Computed values

Formula  Space group  Case  expt.  Method  Remark  Highest zone-center phonon [cm-1]
HgPtTi  P4/nmm, #129  -  -  MACE-MPA-0 (machine-learned potential)  without LO-TO splitting  184
V4Nb  R-3m  -  -  PBEsol  without LO-TO splitting  235
W3TaHf4Si4  I-42m, #121  -  -  MACE-MPA-0 (machine-learned potential)  without LO-TO splitting  348
CdAs2  I4122, #98  +0.8% uniaxial strain along [001]  -  HSE06  without LO-TO splitting  264
MgInGa4S8  F-43m  -  -  PBEsol  without LO-TO splitting  372
Zr3Si3N8  R-3m, #166  -  -  PBEsol  without LO-TO splitting  875
Ta2VSiC4  P3m1  on the lattice of Ta2NbSiC4  -  HSE06  without LO-TO splitting  655
NbTiZrN3  P312, #149  -  -  PET-OMat-S (machine-learned potential)  without LO-TO splitting  519
ZnSnSe2  P63mc, #186  -  -  vdW-DF2  without LO-TO splitting  209
RhFe2  Fd-3m, #227  -  -  HSE06  doubtful; without LO-TO splitting  452
PdV  P4/mmm, #123  -  -  PBEsol  without LO-TO splitting  239
In2O3  Pbcn, #60  -3% biaxial strain in the (010) plane  unstrained In2O3 (cubic bixbyite, Ia-3): highest zone-centre phonon = 636.2 cm⁻¹ (single crystal, 10 K, Raman spectroscopy)  r2SCAN  without LO-TO splitting  652
PtMn2Ge  P4/mmm, #123  -1.2% uniaxial strain along [100]  -  r2SCAN  without LO-TO splitting  251
TiAl3-type Pd3In  I4/mmm  at 7.5 GPa  -  PET-OMat-S (machine-learned potential)  without LO-TO splitting  215
Ge4S7O  P1, #1  -  -  r2SCAN  without LO-TO splitting  789
diamond (C)  -  -1.5% uniaxial strain along [110]  unstrained C (diamond, Fd-3m): highest zone-centre phonon = 1332 cm⁻¹ (single crystal, Raman)  PBEsol  without LO-TO splitting  1348
MgCdHg2Se4  I-42m  -1.6% uniaxial strain along [100]  -  PET-OMAD-S+D3(BJ) (machine-learned potential)  without LO-TO splitting  291
Al3CoPt2  P4/mmm, #123  -  -  r2SCAN  without LO-TO splitting  359
VCu2AuSe4  P-42m, #111  -  -  r2SCAN  without LO-TO splitting  331
LiGaSSe  I212121  -3% biaxial strain in the (010) plane, other dimensions held  -  r2SCAN  without LO-TO splitting  420
Y2Pd4SnSi3  Amm2  -  -  r2SCAN  without LO-TO splitting  412
α-Ta2C  -  -  -  PET-MAD-S 1.6 (machine-learned potential)  without LO-TO splitting  607
Al2GaB2P5  R3m, #160  -  -  PBEsol  without LO-TO splitting  749
Ca3GeO5  P-43m, #215  -  -  r2SCAN+D3(BJ)-ATM  without LO-TO splitting  795
HgNaSbS4  I-4, #82  -  -  r2SCAN  without LO-TO splitting  374
ordered Hg0.5Mg0.5Se  Pmc21, #26  -  -  r2SCAN  without LO-TO splitting  281
AgNa4Cl5  R-3m, #166  -  -  PBEsol+D3  without LO-TO splitting  256
Ga2PN  P4/mmm, #123  +2.4% biaxial strain in the (001) plane  -  HSE06  without LO-TO splitting  425
CuSrPF  P4/nmm, #129  -  -  PET-MAD-S 1.6 (machine-learned potential)  without LO-TO splitting  327
ordered Zr0.5Ti0.5Si  P21/m, #11  -  -  HSE06  without LO-TO splitting  430
Sn3Te2Se  R32  -  -  PBEsol  without LO-TO splitting  106
Zr5TiC3  R3, #146  -  -  SevenNet-0 (machine-learned potential)  without LO-TO splitting  585